Calculated properties

With r2SCAN+D3(BJ), we obtain for wurtzite GaN (P63mc) (uniaxial strain ∥ [0001]: -3%) a cell volume per atom of 11.4 Å³ per atom. Measurements on unstrained GaN (P63mc) find a volume of 11.52 Å³/atom (diffraction).
With GFN1-xTB (tight binding), we obtain for c-BP an average electron effective mass of 0.52 mₑ. Measurements on it find an electron mass of 0.67 m_e (zincblende, 300 K).
With SCAN, we obtain for CaF2 (Fm-3m) (on the lattice of CdF2) a computed VBM–CBM gap of 8.02 eV. In experiments on unstrained CaF2 (Fm-3m), the band gap is 12.0 eV.
Calculations on alpha-cristobalite SiO2 (P41212) (at 3 gigapascals) with PBEsol yield a G_H of 38.59 GPa, a modulus of elasticity (Hill average) of 76.67 GPa, a c11 of 67.28 GPa, a c12 of 12.41 GPa and a c13 of 4.12 GPa. In the lab, SiO2 (P41212) at ambient pressure shows a C11 of 59.4 GPa (single crystal, Brillouin scattering), a C12 of 3.8 GPa (single crystal, Brillouin scattering) and a C13 of -4.4 GPa (single crystal, Brillouin scattering). In the lab, SiO2 (low cristobalite, P41212) at ambient pressure shows a shear modulus of 39.1 GPa and a Young's modulus of 65 GPa (296 K).
Calculations on Cs2NiF6 (Fm-3m) with HSEsol yield a computed VBM–CBM gap of 4.33 eV.
With PET-MAD-S 1.6 (machine-learned potential), we obtain for B1 ScS (+2% equibiaxial strain in (111)) a lowest zone-centre optic mode frequency (negative when imaginary) of 307.7 cm-1.
Calculations on 2H-SiC (+1.5% equibiaxial strain in (0001)) with PBEsol yield a static dielectric constant ε_0 of 10.7. Measurements on unstrained SiC (α, P63mc) find a static permittivity of 9.7 (298 K, DC).
Calculations on LiF (Fm-3m) (-2% biaxial strain in the (111) plane) with mBJ yield a computed VBM–CBM gap of 12.91 eV. In the lab, unstrained LiF (Fm-3m) shows a band gap of 13.6 eV (direct).
With revTPSS, we obtain for Si2As2O (Cmc21) a computed minimum direct band gap of 1.321 eV.
Calculations on LaRhSi3 (I4mm) with PBE yield a cell volume per atom of 18.3 Å³ per atom.
Calculations on AlIrAgCu (P3m1) with r2SCAN yield a lowest zone-centre optic mode frequency (negative when imaginary) of 59.84 cm-1.
Calculations on ZrMoN (P3m1) with r2SCAN yield a c13 of 140.2 GPa, a c33 of 411.6 GPa, a c44 of 85.30 GPa, a polarization-averaged intraband plasma energy of 4.514 eV, an unscreened plasma energy in the basal plane of 4.385 eV and a ħω_p,c of 4.761 eV.